At the HSE06 level, the (110) C49 HfGe₂ surface (7.3 Å thin film) shows a work function of 3.19 eV.
According to r²SCAN, the (001) CsBr₃ surface in Pnma (14.3 Å thin film) has an ionization energy of 6.68 eV.
According to HSE06, cadmium replacing gallium (site 4 of 6) in a sheet of Ga₃SeS₂ (1 out of 18) (remark: doubtful) has an electron affinity of 5.42 eV.
According to r²SCAN, the (100) RhCoP surface in P4/nmm (8.7 Å thin film) has a density of states within about 0.2 eV of the Fermi level of 0.930 states/eV per atom.
At the HSE06 level, Fe₄As₃PSe₄ in P1 shows a density of 7.301 g/cm³, a mean distance to the nearest neighbour of 2.308 Å, a lattice constant a of 5.804 Å, a lattice constant b of 5.795 Å, a lattice constant c of 5.845 Å and a mean distance from P to its 4 nearest neighbours of 2.355 Å.
According to optB88-vdW, the (100) Cu₂Zn₃ surface in Fdd2 (6.5 Å thin film) (remark: doubtful: the cells may differ in a second way, such as a distortion that only some of them made, so their differences needn't come from the stated change) has a surface energy of 1.28 J/m².
According to PBEsol, MgSc₂SnO₆ in P3̄m1 has a volume of 12.3 Å³ per atom.
According to HSEsol, Sr₂Te₃Se in P1 has a calculated band gap of 0.00 eV.
According to r²SCAN, silver replacing cadmium in MgCd₂O₃ in Cmc2₁ (1 out of 12) (remark: doubtful: it includes the strain energy of another functional's geometry) has a substitution energy of 3.07 eV.
According to HSE06, Ta4Re3Ir in Pmmm has a volume of 16.1 Å³ per atom.
According to AM05, bismuth replacing nickel in awaruite (Ni₃Fe) (1 out of 24) (remark: doubtful) has a net spin moment of the cell of 36.75 μB.
According to HSE06, the (11-20) surface of MgCuAs in P63mc (4.1 Å film) (remark: doubtful: it includes the strain energy of another functional's geometry) has a surface energy of 0.91 J/m².
According to HSE06, Lu substituting for Sr in tetragonal SrHfO3 in I4/mcm (1 in 6) (remark: doubtful: the cell's symmetry or starting geometry may have kept it from a lower structure) has a substitution energy of 2.62 eV.
According to r²SCAN, bismuth replacing phosphorus in GaBP₂ in P4̄m2 (1 out of 16) has a substitution energy of 2.52 eV.
According to rVV10, the (001) BaTeSe₂ surface in C2/c (7.2 Å thin film) has an ionization energy of 4.68 eV.
At the r²SCAN level, iridium replacing rhodium in Hf₃Rh₂Co in P4/mmm (25% Ir-doped) shows a density of states within about 0.4 eV of the Fermi level of 0.651 states/eV per atom, a spin polarisation near the Fermi level of 9.43 %, a net spin moment of the cell of 3.33 μB and a largest spin moment on one atom of 1.541 μB.
According to r²SCAN, Ba₃Pd₂Zn₄ in C2/m has a formation energy of -0.41 eV per atom.
According to HSE06, a neutral rhodium vacancy (next to 1 Au and 6 La) in La₆Rh₂CoAu in R3 (30-atom supercell) has a density of states within about 0.4 eV of the Fermi level of 0.711 states/eV per atom.
According to SCAN+rVV10, the (112̄0) NaIrS₂ surface in P3̄m1 (9.1 Å thin film) (remark: doubtful: it includes the strain energy of another functional's geometry) has a surface energy of 1.38 J/m².
At the r2SCAN+SOC level, a neutral Hf vacancy in HfNbN2 in Pbcm (32-atom cell) shows a density of states within about 0.4 eV of the Fermi level of 0.322 states/eV per atom.
At the r²SCAN level, rock-salt CsF shows a volume of 27.2 Å³ per atom. Experiment gives it a volume of 27.11 Å³/atom (diffraction).
At the PBEsol level, a 2D sheet of InGeS₃ shows an ionization energy of 6.33 eV.
According to HSE06, manganese replacing iron in CuFeCl₃Br in P1 (1 out of 4) has a calculated widest gap near the Fermi level of 1.425 eV, a net spin moment of the cell of 1 μB and a largest spin moment on one atom of 4.085 μB.
According to r2SCAN+rVV10, the (010) SnGe₅ surface in P2₁/m (8.2-Å-thick slab passivated with hydrogen) has a calculated smallest direct gap of 1.413 eV.
At the r2SCAN+SOC level, K2MnH6 in Fm-3m shows a magnetic moment of 0.33 μB per atom.
According to HSE12, the (010) CaBiS₂Br surface in C2/m (8.0 Å thin film) has an ionization energy of 6.53 eV.
At the r²SCAN level, the (001) MgLa₂ surface in Cmcm (8.6 Å thin film) (remark: doubtful: the cells may differ in a second way, such as a distortion that only some of them made, so their differences needn't come from the stated change) shows a work function of 3.10 eV.
At the r²SCAN level, Br substituting for O in cubic ReO3 in Pm-3m (1 in 24) shows a density of states within about 0.4 eV of the Fermi level of 0.250 states/eV per atom.
According to BLYP, the (001) RhPt₂Pd₈ surface in C2/m (17.7 Å thin film) has a work function of 4.51 eV.
At the PBEsol level, the (100) Mg₂Zn₃S₄Se surface in I4̄m2 (7.8 Å thin film) shows an ionization energy of 5.98 eV.
According to HSE06, a neutral oxygen vacancy (site 1 of 3) in BeV₂O₆ in C2 (36-atom supercell) has a mean outward shift of the defect site's first shell of neighbours of 0.661 Å and a largest shift of a host atom of 1.135 Å.
At the PBEsol level, a sheet of Cu2ZrS3 shows an ionization energy of 5.27 eV.